Calculated properties

We ran PBEsol on L12 TiPd3 (space group No. 221) (under biaxial strain of -0.75% in the (111) plane) and found that its mean atomic volume is 14 Å^3/atom. Experimentally, unstrained TiPd3 (Pm-3m) has a volume of 13.94 Å³/atom (diffraction). When rhombohedral KRuF6 (space group No. 148) is calculated with PBEsol, the mean atomic volume is 21 Å^3/atom.